Simulation summary

DFT (PBE) predicts that In3GaAlSb5 (Cm) has a lattice constant a of 15.16 Å, a lattice constant b of 4.583 Å, a lattice constant c of 11.19 Å, a density of 5.156 g/cm³, a mean distance to the nearest neighbour of 2.747 Å and a β of the conventional cell of 119.6 °. DFT (r2SCAN) predicts that Cd1 H2 Li1 (P4/mmm) (at 10 GPa) has a lattice constant a of 3.777 Å, a lattice constant c of 2.827 Å, a density of 4.998 g/cm³, a mean distance to the nearest neighbour of 2.006 Å, a shortest distance from Cd to its first shell of neighbours of 1.888 Å and a longest distance from Cd to its first shell of neighbours of 1.888 Å. DFT (PBE) gives ordered Rb₀.₆Na₀.₄Br (I4/mmm) (at 4 GPa) a lattice constant a of 4.468 Å, a lattice constant c of 31.10 Å, a density of 3.756 g/cm³, a mean distance to the nearest neighbour of 3.034 Å, a shortest distance from Na to its first shell of neighbours of 2.886 Å and a longest distance from Na to its first shell of neighbours of 3.163 Å. In experiments on CoGa (Pm-3m), a = 2.882 Å (CsCl type). DFT (PBE) predicts that CsCl-type CoGa has a lattice constant a of 2.883 Å, a density of 8.918 g/cm³ and a mean distance to the nearest neighbour of 2.497 Å. DFT (PBEsol) gives Pb1 Si1 Zr2 (Pmn2₁) (-2% uniaxial strain along [010]) a lattice constant a of 3.996 Å, a lattice constant b of 7.256 Å, a lattice constant c of 5.673 Å, a density of 8.435 g/cm³, a mean distance to the nearest neighbour of 2.747 Å and a shortest distance from Si to its first shell of neighbours of 2.707 Å. Measurements on SiC (phase not stated) find a density of 3.22 g/cm³ (whisker). r²SCAN+rVV10 predicts that SiC (P-6m2) has a lattice constant a of 3.079 Å, a lattice constant c of 6.828 Å, a density of 2.376 g/cm³, a mean distance to the nearest neighbour of 1.778 Å, a shortest distance from C to its first shell of neighbours of 1.778 Å and a longest distance from C to its first shell of neighbours of 1.778 Å. rev-vdW-DF2 predicts that NbWS3Se (P3m1) (+1.5% biaxial strain in the (0001) plane) has a lattice constant a of 3.329 Å, a lattice constant c of 12.31 Å, a density of 6.353 g/cm³, a mean distance to the nearest neighbour of 2.478 Å, a shortest distance from Se to its first shell of neighbours of 2.560 Å and a longest distance from Se to its first shell of neighbours of 2.560 Å. DFT (PBEsol) gives Hf1 Se4 V1 (Pc) (+1.5% biaxial strain in the (001) plane) a lattice constant a of 6.357 Å, a lattice constant b of 6.346 Å, a lattice constant c of 6.512 Å, a density of 6.921 g/cm³, a mean distance to the nearest neighbour of 2.459 Å and a shortest distance from Se to its first shell of neighbours of 2.373 Å. rVV10 gives Mn2PI (P3m1) a lattice constant a of 4.015 Å, a lattice constant c of 6.950 Å, a density of 4.583 g/cm³ and a mean distance to the nearest neighbour of 2.417 Å. DFT (PBE) gives Al2 As2 In1 P1 (Imm2) (-2.4% biaxial strain in the (010) plane) a lattice constant a of 4.009 Å, a lattice constant b of 12.46 Å, a lattice constant c of 5.666 Å, a density of 4.101 g/cm³, a mean distance to the nearest neighbour of 2.423 Å and a shortest distance from P to its first shell of neighbours of 2.368 Å. DFT (PBE) gives Pb2SSe (R-3m) (+0.75% biaxial strain in the (0001) plane) a lattice constant a of 4.354 Å, a lattice constant c of 21.02 Å, a density of 7.585 g/cm³, a mean distance to the nearest neighbour of 3.045 Å, a shortest distance from Se to its first shell of neighbours of 3.103 Å and a longest distance from Se to its first shell of neighbours of 3.103 Å. In experiments on Cd1 Sb1 (Pbca), a = 6.47 Å (300 K, on the paper's own axes). In experiments on unstrained Cd1 Sb1 (Pbca), the density is 6.92 g/cm³ (300 K). DFT (LDA) predicts that Cd1 Sb1 (Pbca) (-0.75% biaxial strain in the (001) plane) has a lattice constant a of 6.340 Å, a lattice constant b of 8.097 Å, a lattice constant c of 8.524 Å, a density of 7.110 g/cm³, a mean distance to the nearest neighbour of 2.764 Å and a shortest distance from Cd to its first shell of neighbours of 2.764 Å. DFT (PBEsol) gives C3 N4 Ti7 (I4mm) a lattice constant a of 2.999 Å, a lattice constant c of 29.74 Å, a density of 5.304 g/cm³, a mean distance to the nearest neighbour of 2.110 Å, a shortest distance from Ti to its first shell of neighbours of 2.092 Å and a longest distance from Ti to its first shell of neighbours of 2.157 Å. DFT (PBE) gives ordered AgCl₀.₅Br₀.₅ (R3̄m) (-1.5% biaxial strain in the (0001) plane) a lattice constant a of 3.993 Å, a lattice constant c of 20.19 Å, a density of 5.914 g/cm³, a mean distance to the nearest neighbour of 2.837 Å, a shortest distance from Cl to its first shell of neighbours of 2.820 Å and a longest distance from Cl to its first shell of neighbours of 2.820 Å. DFT (r2SCAN) gives N3 Nb1 Ta5 (Cm) (+2% biaxial strain in the (001) plane) a lattice constant a of 5.393 Å, a lattice constant b of 9.359 Å, a lattice constant c of 4.862 Å, a density of 14.07 g/cm³, a mean distance to the nearest neighbour of 2.164 Å and a shortest distance from N to its first shell of neighbours of 2.157 Å. DFT (PBE) predicts that Ge4 Ni9 Tb1 (I4/mcm) has a lattice constant a of 7.917 Å and a lattice constant c of 11.73 Å. DFT (PBEsol) predicts that PbZnTe2 (R-3m) has a lattice constant a of 4.236 Å, a lattice constant c of 21.33 Å, a density of 7.932 g/cm³ and a mean distance to the nearest neighbour of 2.951 Å. Experimentally, unstrained NaAlH4 (scheelite type, I41/a) has a = 5.024, c = 11.353 Å. Experimentally, unstrained NaAlH4 (tetragonal, I41/a) has a density of 1.28 g/cm³. DFT (PBE) gives NaAlH4 (I41/a) (-1.5% biaxial strain in the (001) plane) a lattice constant a of 4.923 Å, a lattice constant c of 11.21 Å, a density of 1.320 g/cm³, a mean distance to the nearest neighbour of 1.758 Å, a shortest distance from Al to its first shell of neighbours of 1.638 Å and a longest distance from Al to its first shell of neighbours of 1.638 Å. DFT (PBEsol) gives Al6 Ba1 Hf1 Ni4 (P6/mmm) (+2.4% biaxial strain in the (0001) plane) a lattice constant a of 5.398 Å, a lattice constant c of 7.775 Å, a density of 6.030 g/cm³, a mean distance to the nearest neighbour of 2.572 Å, a shortest distance from Al to its first shell of neighbours of 2.444 Å and a longest distance from Al to its first shell of neighbours of 2.699 Å. In the lab, unstrained Sb2Se2Te (R3m) shows a = 4.112, c = 29.495 Å (diffraction). PBE+D3(BJ) predicts that Sb2Se2Te (R3m) (+1% biaxial strain in the (0001) plane) has a lattice constant a of 4.149 Å, a lattice constant c of 28.28 Å, a density of 6.253 g/cm³, a mean distance to the nearest neighbour of 2.918 Å, a shortest distance from Se to its first shell of neighbours of 2.834 Å and a longest distance from Se to its first shell of neighbours of 3.015 Å. DFT (PBEsol) gives ordered Hf₀.₄Zr₀.₆O₂ (I4/mmm) (+1% biaxial strain in the (001) plane) a lattice constant a of 3.605 Å, a lattice constant c of 25.15 Å, a density of 8.033 g/cm³, a mean distance to the nearest neighbour of 2.194 Å, a shortest distance from Hf to its first shell of neighbours of 2.191 Å and a longest distance from Hf to its first shell of neighbours of 2.191 Å. DFT (r2SCAN) predicts that ordered Cd₀.₂Hg₀.₄Zn₀.₄S (Imm2) has a lattice constant a of 4.002 Å, a lattice constant b of 20.35 Å, a lattice constant c of 5.673 Å, a density of 5.783 g/cm³ and a mean distance to the nearest neighbour of 2.415 Å. DFT (PBE) gives Cd1 Ge1 Hf1 O6 Zn1 (R3) (+1.5% biaxial strain in the (0001) plane) a lattice constant a of 5.424 Å, a lattice constant c of 13.63 Å, a density of 7.528 g/cm³, a mean distance to the nearest neighbour of 2.000 Å, a shortest distance from O to its first shell of neighbours of 1.937 Å and a longest distance from O to its first shell of neighbours of 2.198 Å. DFT (PBEsol) gives Ni2Zn2SbAs (P4mm) (-1% uniaxial strain along [001]) a lattice constant a of 3.581 Å, a lattice constant c of 6.800 Å, a density of 8.469 g/cm³, a mean distance to the nearest neighbour of 2.522 Å, a shortest distance from As to its first shell of neighbours of 2.536 Å and a longest distance from As to its first shell of neighbours of 2.607 Å. DFT (PBE) gives Ta7Fe6 (R-3m) (spins alternating (0001) planes) a lattice constant a of 4.935 Å, a lattice constant c of 27.17 Å, a density of 13.93 g/cm³ and a mean distance to the nearest neighbour of 2.579 Å. PBE+D3(BJ) predicts that ordered MoS₀.₅Se₁.₅ (P6̄m2) (-1.5% biaxial strain in the (0001) plane) has a lattice constant a of 3.196 Å, a lattice constant c of 25.28 Å, a density of 6.845 g/cm³, a mean distance to the nearest neighbour of 2.477 Å, a shortest distance from Mo to its first shell of neighbours of 2.401 Å and a longest distance from Mo to its first shell of neighbours of 2.520 Å. DFT (PBEsol) gives ordered Sn₀.₂₅Si₀.₇₅C (P3m1) a lattice constant a of 3.195 Å, a lattice constant c of 10.54 Å, a density of 4.471 g/cm³, a mean distance to the nearest neighbour of 1.908 Å, a shortest distance from Si to its first shell of neighbours of 1.851 Å and a longest distance from Si to its first shell of neighbours of 1.943 Å. DFT (PBEsol) predicts that ordered InAs₀.₅Sb₀.₅ (R3m) has a lattice constant a of 4.464 Å, a lattice constant c of 43.67 Å, a density of 5.636 g/cm³ and a mean distance to the nearest neighbour of 2.698 Å. Measurements on MgSiN2 (Pna21) find a = 5.282, b = 6.459, c = 4.986 Å (293 K, powder XRD, on the paper's own axes). Measurements on unstrained MgSiN2 (Pna21) find a density of 3.12 g/cm³ (X-ray density, X-ray powder diffraction). DFT (PBEsol) gives orthorhombic MgSiN2 (Pna21) (-1.2% uniaxial strain along [010]) a lattice constant a of 5.302 Å, a lattice constant b of 6.394 Å, a lattice constant c of 5.009 Å, a density of 3.145 g/cm³, a mean distance to the nearest neighbour of 1.823 Å and a shortest distance from N to its first shell of neighbours of 1.735 Å. DFT (PBEsol) gives a 2D form of O4 S1 Sn1 a lattice constant a of 5.398 Å, a lattice constant b of 7.627 Å, a mean distance to the nearest neighbour of 1.600 Å and a height between the outermost atoms of 4.835 Å. DFT (PBE) predicts that Au3 Ni1 Pb2 (Pmna) has a lattice constant a of 5.875 Å, a lattice constant b of 5.541 Å and a lattice constant c of 7.593 Å. DFT (PBE) predicts that Ir1 Pt2 Te6 (C2/m) has a lattice constant a of 21.11 Å, a lattice constant b of 4.055 Å, a lattice constant c of 5.362 Å, a density of 9.754 g/cm³, a mean distance to the nearest neighbour of 2.682 Å and a β of the conventional cell of 90.08 °.